First-principles data

1. Co$_{2}$SeO$_{4}$F$_{2}$ (C2/c): PBE+U lattice constant a 15.34 Å, lattice constant b 5.372 Å, lattice constant c 9.200 Å, β of the conventional cell 126.7 °
2. PtNiGeSi (Pm), +0.75% strain applied along the [010] axis: GGA-PBE lattice constant a 4.989 Å, lattice constant b 3.427 Å, lattice constant c 6.678 Å, density 10.31 g/cm³, mean distance to the nearest neighbour 2.422 Å, shortest distance from Pt to its first shell of neighbours 2.457 Å
3. Y$_{4}$Cr$_{3}$O$_{12}$ (R$\bar{3}$): PBE+U lattice constant a 5.405 Å, lattice constant c 25.29 Å
4. CrMoN$_{2}$ (P3m1), P3m1 ordering, 12% unlike pairs: GGA-PBE (remark: doubtful) lattice constant a 2.791 Å, lattice constant c 10.86 Å, density 7.981 g/cm³, mean distance to the nearest neighbour 2.086 Å
5. PtCu (P4mm): LDA lattice constant a 2.725 Å, lattice constant c 10.47 Å, density 16.58 g/cm³, mean distance to the nearest neighbour 2.545 Å, shortest distance from Cu to its first shell of neighbours 2.440 Å, longest distance from Cu to its first shell of neighbours 2.725 Å; vs observed: PtCu (rhombohedral mineral, R-3m): density = 15.63 g/cm³ (calculated from X-ray cell)
6. cesium hexaiodotellurate(IV) (Cs$_{2}$TeI$_{6}$) (Fm$\bar{3}$m): GGA-PBEsol lattice constant a 11.61 Å, density 4.905 g/cm³, mean distance to the nearest neighbour 3.193 Å; vs observed: a = 11.691 Å (single crystal, 293 K, single-crystal X-ray diffraction), density = 4.7 g/cm³ (cubic)
7. Ag$_{2}$InSbO$_{5}$ (P4mm): GGA-PBE lattice constant a 4.017 Å, lattice constant c 8.351 Å, density 6.558 g/cm³, mean distance to the nearest neighbour 2.153 Å
8. Mn$_{2}$OSe (R$\bar{3}$m), pressure: 15 GPa: GGA-PBEsol lattice constant a 3.184 Å, lattice constant c 16.10 Å, density 7.217 g/cm³, mean distance to the nearest neighbour 2.199 Å, shortest distance from O to its first shell of neighbours 2.107 Å, longest distance from O to its first shell of neighbours 2.107 Å
9. KC (Immm): GGA-PBEsol (remark: doubtful) lattice constant a 4.674 Å
10. Ti7Nb2 (P-6m2), -0.8% uniaxial strain along [0001]: GGA-PBE lattice constant a 4.645 Å, lattice constant c 8.333 Å, density 5.556 g/cm³, mean distance to the nearest neighbour 2.710 Å, shortest distance from Ti to its first shell of neighbours 2.682 Å, longest distance from Ti to its first shell of neighbours 3.025 Å
11. InGa3S4 (P3m1): PBE+D3(BJ) lattice constant a 3.656 Å, lattice constant c 15.68 Å, density 4.138 g/cm³, mean distance to the nearest neighbour 2.392 Å
12. GeSi$_{2}$N$_{4}$ (Pm), +1.5% strain applied along the [100] axis: GGA-PBE lattice constant a 7.903 Å, lattice constant b 2.979 Å, lattice constant c 7.807 Å, density 3.864 g/cm³, mean distance to the nearest neighbour 1.760 Å, shortest distance from N to its first shell of neighbours 1.734 Å